When Ti2NbAl8 (Cm, monoclinic) is calculated with PBE, the ρ_calc is 3.785 g/cm3, the average nearest-neighbor distance ⟨dNN⟩ is 2.733 Å, the cell parameter a is 9.509 Å, the cell length b is 3.849 Å, the c is 10.00 Å and the β (conventional cell) is 104.2 deg. When the In5P2AsSb2 (010) surface (Cm, monoclinic) (6.5 Å film) is calculated with PBE+D3(BJ), the electron affinity is 4.28 eV. When the (100) surface of CeIr2P2 (P4/nmm) (4.1 Å film) is calculated with PBEsol, the calculated electronic band gap is 0.00 eV. We ran PBEsol on the chalcopyrite ZnGeP2 (110) surface (I-42d, tetragonal) (3.9 Å film) and found that its ionization energy is 5.73 eV. When HfZrTi4N6 (Pm) is calculated with r2SCAN, the density of electronic states g(E) within roughly 0.4 eV on either side of the Fermi level is 0.393 states/eV per atom. We ran PBE on Cu2GaAlS4 (I-4, tetragonal) and found that its cell parameter a is 5.349 Å and its c is 10.58 Å. We ran PBE+D3(BJ) on a two-dimensional crystal of VPBr (P63mc, hexagonal) (1 layer) and found that its density of electronic states g(E) within roughly 0.2 eV on either side of the Fermi level is 0.838 states/eV per atom, its spin polarization near the Fermi level is -29.77 % and its maximum spin magnetic moment on a single atom is 0.276 μB. When the (10-10) surface of LaYO3 (R32) (6.9 Å film) is calculated with WC, the ionization energy is 4.30 eV. When a neutral interstitial Cu atom (Cu_{i}) in HfZr3O8 (I-42m, tetragonal) (24-atom cell) is calculated with LDA, the M_tot per cell is 0.932 μB and the maximum spin magnetic moment on a single atom is 0.121 μB. We ran rVV10 on a two-dimensional crystal of SnGeSe2 (Pmc21, orthorhombic) (2 layers) (remark: doubtful) and found that its ionization energy is 4.97 eV. When a neutral In vacancy (site 2 of 2) in In4AlGaAs6 (Cm) (36-atom cell) is calculated with r2SCAN, the average outward displacement of the defect's nearest neighbors is -0.231 Å and the maximum atomic displacement in the host lattice is 0.346 Å. We ran PBE+D3(BJ) on a sheet of As2Se3 (P21/c) (1 layer) and found that its average nearest-neighbor distance ⟨dNN⟩ is 2.416 Å, its separation of the outermost nuclei along the surface normal is 2.974 Å, its cell parameter a is 4.187 Å and its cell length b is 12.07 Å. When InSb is calculated with RPBE+D3 (remark: doubtful), the ω_max(Γ) of the simulation cell is 163.8 1/cm. When a two-dimensional crystal of rhombohedral CrBr3 (3 layers) is calculated with PBE, the ionization energy is 6.17 eV. When a neutral Zn vacancy (VZn) in CdZnS2 (P3m1, trigonal) (36-atom cell, from the pure elements) is calculated with PBEsol (remark: doubtful), the energy of formation is 3.96 eV. When HfZr2N3 (Immm, orthorhombic) is calculated with PBEsol, the cell parameter a is 3.205 Å, the cell length b is 4.530 Å, the c is 9.627 Å, the ρ_calc is 9.575 g/cm3, the average nearest-neighbor distance ⟨dNN⟩ is 2.248 Å and the minimum distance between any two atoms is 2.230 Å. When the D022-TiGa3 (100) surface (7.5 Å film) is calculated with RPBE (remark: doubtful: it includes the strain energy of another functional's geometry), the specific surface energy is 1.20 J/m². When Ti2PtNiSi4 (Pm, monoclinic) is calculated with PBE, the cell parameter a is 5.413 Å, the cell length b is 3.662 Å, the c is 6.003 Å and the β (conventional cell) is 90.59 deg. We ran r2SCAN on neutral antisite W on the Mo sublattice (WMo) (site 2 of 2) in Zr3WMo2N6 (P1, triclinic) (36-atom cell) and found that its density of electronic states g(E) within roughly 0.4 eV on either side of the Fermi level is 0.251 states/eV per atom. We ran r2SCAN on the SnSiO4 (010) surface (Cmmm, orthorhombic) (13.0 Å film) and found that its electron affinity is 5.76 eV. We ran r2SCAN on Sb substituting for Sn (SbSn) (site 1 of 2) in BeCdSn2P4 (I-4, tetragonal) (1 in 8) and found that its substitution energy is 1.57 eV. We ran rev-vdW-DF2 on BaSrTi2O6 (Fm-3m) (remark: doubtful: the cell and its end members may not have kept one structure) and found that its energy relative to the composition-weighted average of SrTiO3 and BaTiO3 in their I4/mcm forms is 8.817 meV atom⁻¹. We ran PBEsol on ScVSi2S2 (P4mm, tetragonal) and found that its calculated electronic band gap is 0.00 eV. We ran SevenNet-l3i5+D3(BJ) (machine-learned potential) on a two-dimensional crystal of bulk Janus 3R-MoSSe (2 layers) and found that its cleavage energy Ecl is 0.55 J/m². When orthorhombic GeS (Pnma) is calculated with vdW-DF-C09, the volume per atom is 20.4 Å³ per atom. Experiment gives it a volume of 20.48 Å³/atom (diffraction). We ran PBE on In4Al2P3As3 (Cm, monoclinic) and found that its formation energy is -0.31 eV per atom. We ran GLLB-SC on the SnGeSi4 (010) surface (Imm2, orthorhombic) (8.0 Å film, hydrogen-capped) and found that its calculated minimum direct energy gap is 1.426 eV. We ran PBEsol on Pt substituting for Fe (PtFe) in B2 CoFe (Pm-3m, cubic) (1 in 16) and found that its substitution energy is -0.05 eV. When La2ScInO6 (P21/c, monoclinic) is calculated with PBEsol, the B0 is 161 GPa. We ran HSE06@PBE on a neutral Se vacancy (VSe) (site 1 of 4) in Cd5ZnSe6 (R3, rhombohedral) (24-atom cell) and found that its calculated highest occupied to lowest unoccupied eigenvalue gap is 1.716 eV. We ran PBE on a neutral O vacancy (4-fold site) in KLiTi4O8 (F-43m) (28-atom cell, from the pure elements) and found that its energy of formation is 5.84 eV. When a neutral Sc vacancy (VSc) (site 2 of 2) in Sc3InN4 (Cmmm, orthorhombic) (32-atom cell, from the pure elements) is calculated with PBEsol, the energy of formation is 9.45 eV.